When RbKPdBr<sub>4</sub> in Pmmm ([001], [100] shear strain component = +2.25%) is calculated with DFT (LDA), the calculated E<sub>gap</sub> is 1.1 eV.
We ran B1WC on LiVCoAl in F-43m and found that its calculated E<sub>gap</sub> is 1.0 eV.
We ran MS1 on TiNb2Mo3 in Amm2 and found that its calculated E<sub>gap</sub> is 0.0 eV.
We ran r2SCAN+SOC on PtPdAgSi in P4mm and found that its calculated E<sub>gap</sub> is 0.0 eV.
We ran WC on CuAsTe in P-3m1 and found that its calculated E<sub>gap</sub> is 0.0 eV.
In the lab, unstrained GeSe (Pnma) shows a band gap of 1.08 eV (powder, optical reflectance). We ran TM on alpha-germanium selenide (-0.5% uniaxial strain parallel to [010]) and found that its calculated E<sub>gap</sub> is 0.9 eV.
When HfTiCSb in P-6m2 (lattice fixed to that of HfZrCSb) is calculated with DFT-HSE06, the calculated E<sub>gap</sub> is 0.0 eV.
We ran HISS on ZrTe in P4/nmm (+2.4% biaxial strain in the (001) plane) and found that its calculated E<sub>gap</sub> is 0.0 eV.
We ran TASK on In3Ga3AlAs7 in R3m and found that its calculated E<sub>gap</sub> is 0.8 eV.
We ran DFT-HSE06 on ZnScAlSe<sub>3</sub>Te in P1 and found that its calculated E<sub>gap</sub> is 2.1 eV.
When MgZnHg<sub>2</sub>O<sub>4</sub> in P-1 is calculated with DD-r2SCANH, the calculated E<sub>gap</sub> is 3.2 eV.
We ran DFT-HSE06 on RbCaSbCl<sub>6</sub> in P312 and found that its calculated E<sub>gap</sub> is 4.5 eV.
When Na<sub>2</sub>TlInBr<sub>4</sub> in P2/m (+3% uniaxial strain parallel to [100]) is calculated with N12-SX, the calculated E<sub>gap</sub> is 3.4 eV.
We ran DFT-HSE06 on Nb<sub>2</sub>W<sub>2</sub>RuC<sub>5</sub> in P3m1 and found that its calculated E<sub>gap</sub> is 0.0 eV.
When LaTeBr in P4/nmm (on the lattice of LaTeCl) is calculated with LC-ωPBE, the calculated E<sub>gap</sub> is 5.3 eV.
When ScLiZnAl in F-43m is calculated with WC, the calculated E<sub>gap</sub> is 0.0 eV.
In the lab, Bi2GeO5 (orthorhombic, Cmc21) shows an optical gap of 3.35 eV (powder, nanostructure, from absorption edge near 370 nm, nanosheet microflowers, UV-vis diffuse reflectance). We ran DFT-HSE06 on Bi2GeO5 in Cmc21 (+1% biaxial strain in the (001) plane) and found that its calculated E<sub>gap</sub> is 3.8 eV.
We ran DFT-HSE06 on Pb<sub>2</sub>SnS<sub>2</sub>Te in P-3m1 (+1.2% uniaxial strain parallel to [0001]) and found that its calculated E<sub>gap</sub> is 0.5 eV.
We ran QSGW on AgSiSb in R3m and found that its calculated E<sub>gap</sub> is 1.3 eV.
When BaSrMgAs2 in Cmc21 (at 1.5 GPa) is calculated with HISS+SOC, the calculated E<sub>gap</sub> is 1.6 eV.
We ran PBEsol+D3 on Mg<sub>2</sub>AlGa<sub>3</sub>O<sub>8</sub> in R-3m and found that its calculated E<sub>gap</sub> is 3.4 eV.
In experiments on unstrained TiTe2 (P-3m1), the band gap is 0 eV (metallic, no gap). When 1T-titanium ditelluride (+0.5% uniaxial strain parallel to [1-100]) is calculated with HSE06+D3(BJ), the calculated E<sub>gap</sub> is 0.0 eV.
When Mg<sub>3</sub>Cd<sub>3</sub>SeTe<sub>5</sub> in P3m1 is calculated with DFT-r2SCAN, the calculated E<sub>gap</sub> is 1.8 eV.
Experiment gives BN (hexagonal, P63/mmc) at ambient pressure a band gap of 6.4 eV (approximate). We ran DFT-HSE06 on h-boron nitride (pressurized to 4 GPa) (remark: doubtful: the step to a band edge, which was taken from another method's bands, may not hold here) and found that its calculated E<sub>gap</sub> is 5.4 eV.
When L10 AuCu (+1% uniaxial strain parallel to [100]) is calculated with DFT-HSE06, the calculated E<sub>gap</sub> is 0.0 eV.
We ran DFT-PBEsol on Sn<sub>3</sub>HgPb<sub>2</sub>S<sub>6</sub> in P-31m and found that its calculated E<sub>gap</sub> is 0.0 eV.
We ran LAK on PtS<sub>2</sub>Cl<sub>2</sub> in C2/m (+2.4% strain along [010], no Poisson relaxation) and found that its calculated E<sub>gap</sub> is 0.7 eV.
We ran DFT-PBEsol on Na<sub>3</sub>TeF in Pm-3m (+3.6% strain along [111], no Poisson relaxation) and found that its calculated E<sub>gap</sub> is 2.0 eV.
When VRu2Cd in Fm-3m (at 10 GPa) is calculated with DFT-PBEsol, the calculated E<sub>gap</sub> is 0.0 eV.
When WRu3Si4 in R3 (+2.25% shear strain between [11-20] and [1-100]) is calculated with DFT-r2SCAN, the calculated E<sub>gap</sub> is 0.0 eV.
Experiment gives Mg0.25Zn0.75O (alloy, wurtzite, P63mc) a band gap of 3.8 eV (film, 300 K, optical absorption). When MgZn3O4 in Cmmm (-0.8% uniaxial strain along [100]) is calculated with DFT-HSE06, the calculated E<sub>gap</sub> is 3.2 eV.
We ran HSE06+D3(BJ) on Pt<sub>3</sub>SeS<sub>5</sub> in R3 (remark: doubtful: it relaxed to a cell whose proportions differ from the given one's by over 8%) and found that its calculated E<sub>gap</sub> is 0.5 eV.